| Formula | Space group | System | Functional | Remark | Result | experiment |
|---|---|---|---|---|---|---|
| TiTaCo6 | Fm-3m | - | DFT (r2SCAN) | - | volume 11.4 Å³ per atom | - |
| wurtzite HgS | - | - | DFT-PBEsol | doubtful: the result may have an error that comes from the set-up or the analysis | shear modulus (Hill average) 11.54 GPa; Young's modulus (Hill average) 32.52 GPa; elastic constant C11 73.87 GPa; elastic constant C12 59.14 GPa | - |
| CdSnSTe | R3m | - | DFT (r2SCAN) | doubtful: the gap is so narrow that the bands may be crossed or inverted | theoretical band gap 0.11 eV | - |
| W2Ru3Ni | Cm | +1.2% biaxial strain in the (100) plane | DFT (r2SCAN) | - | volume 14.1 Å³ per atom | - |
| Ga4 In1 P4 Sb1 | Imm2, orthorhombic | +2% biaxial strain in the (001) plane, other dimensions held | DFT (r2SCAN) | - | energy relative to the unstrained cell 9.297 meV/atom; mean in-plane stress, positive in tension 3.162 GPa | - |
| Ca2MoO5 | C2 | -1.5% biaxial strain in the (001) plane | hybrid DFT (HSE06) | - | theoretical band gap 4.58 eV | - |
| ScGe2 | Cmcm | -0.8% biaxial strain in the (001) plane | PET-OMAD-S (machine-learned potential) | - | volume 17.6 Å³ per atom | - |
| C4H8N3O4P | P1 | at 1.5 GPa | HSE06+D3 | - | volume 8.7 Å³ per atom | C4H8N3O4P (P1) at ambient pressure: volume 9.61 Å³/atom (293 K, diffraction) |
| Cu2AlGaO4 | R-3m | - | r2SCAN+D3(BJ)-ATM | - | formation energy -1.90 eV per atom | - |
| gold indium tin antimonide (Au₄InSn₂Sb) | I4/mmm, tetragonal | - | hybrid DFT (HSE06) | - | formation energy -0.06 eV per atom | - |
| cesium indium hydride (Cs₂InH₅) | P4/mmm, tetragonal | -1% uniaxial strain along [110] | BLYP | - | theoretical band gap 1.75 eV | - |
| Ir-Co-Ni compound IrCo₄Ni₃ | C2/m, monoclinic | - | DFT (r2SCAN) | - | volume 11.3 Å³ per atom | - |
| Ag-In-Sn compound Ag₉InSn₂ | P-6m2, hexagonal | - | DFT (r2SCAN) | - | theoretical band gap 0.00 eV | - |
| Be-Hf compound Be₂Hf | P6/mmm, hexagonal | +2.25% uniaxial strain along [11-20] | LAK | - | density of states within about 0.2 eV of the Fermi level 0.462 states/eV per atom; mean Fermi velocity 5.965 10⁵ m/s; energy relative to the unstrained cell 4.962 meV/atom; uniaxial stress, positive in tension 5.328 GPa | - |
| rhombohedral Ba₂BiTaO₆ | - | -1.6% uniaxial strain along [11-20] | DFT (r2SCAN) | doubtful: the cells may differ in a second way, such as a distortion that only some of them made, so their differences needn't come from the stated change | hole mass (harmonic mean over directions) 0.416 m_e | - |
| Pt2 S2 Se4 Zr1 | Cm, monoclinic | - | r2SCAN+rVV10 | doubtful | hole mass (harmonic mean over directions) 1.212 m_e | - |